{"formula": "DyYN2", "sg": "P4/mmm", "xc": "MACE-MPA-0 (machine-learned potential)", "lowest optical phonon at the zone centre (negative if imaginary) [cm⁻¹]": 133.3}
{"formula": "Sn-Ga compound SnGa7", "sg": "R3", "xc": "DFT-PBE", "lowest optical phonon at the zone centre (negative if imaginary) [cm⁻¹]": 30.87}
{"formula": "wurtzite MgTe", "case": "(10-10)-plane biaxial strain: +1.5%", "xc": "DFT-PBE", "lowest optical phonon at the zone centre (negative if imaginary) [cm⁻¹]": 40.24, "mean electronic relative permittivity": 5.488, "long-wavelength refractive index (mean over directions)": 2.343}
{"formula": "Mn-Pd-Ni compound Mn2Pd3Ni3", "sg": "P-4m2", "xc": "MACE-MPA-0 (machine-learned potential)", "lowest optical phonon at the zone centre (negative if imaginary) [cm⁻¹]": 103.1}
{"formula": "Ni-Ag compound NiAg7", "sg": "Cmmm", "xc": "EAM (force field)", "lowest optical phonon at the zone centre (negative if imaginary) [cm⁻¹]": 60.88}
{"formula": "nickel cobalt zinc silicide (NiCoZnSi)", "sg": "F-43m", "case": "pressurized to 6 GPa", "xc": "DFT-PBE", "lowest optical phonon at the zone centre (negative if imaginary) [cm⁻¹]": 186.1}
{"formula": "quartz (SiO2)", "sg": "P3221", "case": "(0001)-plane biaxial strain: -1%", "xc": "DFT-PBEsol", "lowest optical phonon at the zone centre (negative if imaginary) [cm⁻¹]": 125.2, "mean electronic relative permittivity": 2.507, "measured": "unstrained SiO2 (α-quartz, P3121): electronic permittivity = 2.4"}
{"formula": "2H-BaMnO3", "sg": "P63/mmc", "xc": "PET-OMat-S (machine-learned potential)", "lowest optical phonon at the zone centre (negative if imaginary) [cm⁻¹]": -37.79}
{"formula": "Al4As2NSb", "sg": "Pm", "xc": "PET-OMat-S (machine-learned potential)", "lowest optical phonon at the zone centre (negative if imaginary) [cm⁻¹]": 68.84}
{"formula": "InGaPAs", "sg": "R3m", "case": "(0001)-plane biaxial strain: +0.75%", "xc": "MACE-MPA-0 (machine-learned potential)", "lowest optical phonon at the zone centre (negative if imaginary) [cm⁻¹]": 58.96}
{"formula": "fluorite-type CoSi2", "sg": "Fm-3m", "case": "(001)-plane biaxial strain: +1.6%", "xc": "MACE-MPA-0 (machine-learned potential)", "lowest optical phonon at the zone centre (negative if imaginary) [cm⁻¹]": 298.3}
{"formula": "potassium lithium tin nitride (KLiSnN2)", "sg": "P-4m2", "case": "+1% biaxial (100) strain at constant perpendicular cell length", "xc": "DFT-PBEsol", "lowest optical phonon at the zone centre (negative if imaginary) [cm⁻¹]": 85.27}
{"formula": "wurtzite BAs", "case": "(0001)-plane biaxial strain: +2%", "xc": "DFT-PBE", "lowest optical phonon at the zone centre (negative if imaginary) [cm⁻¹]": 131.5, "mean electronic relative permittivity": 9.826, "long-wavelength refractive index (mean over directions)": 3.135, "measured": "unstrained BAs (F-43m): refractive index = 3.29 (at 657 nm, Fabry-Perot interference)"}
{"formula": "titanium zirconium oxide (TiZrO4)", "sg": "Cmmm", "xc": "DFT-PBEsol", "remark": "doubtful", "lowest optical phonon at the zone centre (negative if imaginary) [cm⁻¹]": -180.6}
{"formula": "tantalum tungsten nitride (Ta2WN3)", "sg": "P-62m", "xc": "DFT-PBE", "lowest optical phonon at the zone centre (negative if imaginary) [cm⁻¹]": 143.9}
{"formula": "CoBi", "sg": "P63/mmc", "xc": "AM05", "lowest optical phonon at the zone centre (negative if imaginary) [cm⁻¹]": 111.2}
{"formula": "SnGeSTe", "sg": "R3m", "case": "-3.6% biaxial (0001) strain at constant perpendicular cell length", "xc": "CHGNet 0.3.0 (machine-learned potential)", "lowest optical phonon at the zone centre (negative if imaginary) [cm⁻¹]": -78.12}
{"formula": "manganese rhodium nickel silicide (MnRhNiSi)", "sg": "F-43m", "xc": "RPBE", "lowest optical phonon at the zone centre (negative if imaginary) [cm⁻¹]": 145.1}
{"formula": "nickel silicide (NiSi)", "sg": "Pmmn", "case": "-1.5% uniaxial strain parallel to [100]", "xc": "PET-OMat-S (machine-learned potential)", "lowest optical phonon at the zone centre (negative if imaginary) [cm⁻¹]": 183.0}
{"formula": "LaYAl2O6", "sg": "P4/mmm", "xc": "DFT-PBEsol", "lowest optical phonon at the zone centre (negative if imaginary) [cm⁻¹]": -78.99}
{"formula": "Zr-Rh compound Zr2Rh", "sg": "I4/mcm", "case": "(001)-plane biaxial strain: -0.75%", "xc": "DFT-r2SCAN", "lowest optical phonon at the zone centre (negative if imaginary) [cm⁻¹]": 91.42}
{"formula": "W2S3Se", "sg": "P-3m1", "xc": "SevenNet-0+D3(BJ) (machine-learned potential)", "lowest optical phonon at the zone centre (negative if imaginary) [cm⁻¹]": 15.62}
{"formula": "L10 AuCu", "case": "(001)-plane biaxial strain: -1%", "xc": "PET-OMat-S (machine-learned potential)", "lowest optical phonon at the zone centre (negative if imaginary) [cm⁻¹]": 142.6}
{"formula": "cubic Ag2O", "sg": "Pn-3m", "xc": "DFT-PBEsol", "lowest optical phonon at the zone centre (negative if imaginary) [cm⁻¹]": 43.68}
{"formula": "HfSi2C3", "sg": "P3m1", "xc": "PET-MAD-S 1.6 (machine-learned potential)", "lowest optical phonon at the zone centre (negative if imaginary) [cm⁻¹]": 34.11}
{"formula": "Hf2GeO6", "sg": "Immm", "xc": "DFT-PBE", "lowest optical phonon at the zone centre (negative if imaginary) [cm⁻¹]": -286.5}
{"formula": "hexagonal GaTe", "sg": "P63/mmc", "xc": "r²SCAN+D4", "lowest optical phonon at the zone centre (negative if imaginary) [cm⁻¹]": 15.69}
{"formula": "h-BN", "xc": "DFT (LDA)", "lowest optical phonon at the zone centre (negative if imaginary) [cm⁻¹]": 40.69}
{"formula": "GaAl6PAs6", "sg": "Cm", "xc": "GFN1-xTB (tight binding)", "lowest optical phonon at the zone centre (negative if imaginary) [cm⁻¹]": 51.87}
{"formula": "magnesium zinc oxide (MgZnO2)", "sg": "P3m1", "xc": "rigid-ion Morse (force field)", "lowest optical phonon at the zone centre (negative if imaginary) [cm⁻¹]": 135.8}
{"formula": "Ge3Si", "sg": "P-3m1", "case": "+0.8% uniaxial strain parallel to [0001]", "xc": "RPBE", "lowest optical phonon at the zone centre (negative if imaginary) [cm⁻¹]": 55.03}
{"formula": "indium gallium aluminum antimonide (InGaAlSb3)", "sg": "Imm2", "case": "+2% biaxial (100) strain at constant perpendicular cell length", "xc": "DFT-PBEsol", "lowest optical phonon at the zone centre (negative if imaginary) [cm⁻¹]": 44.62}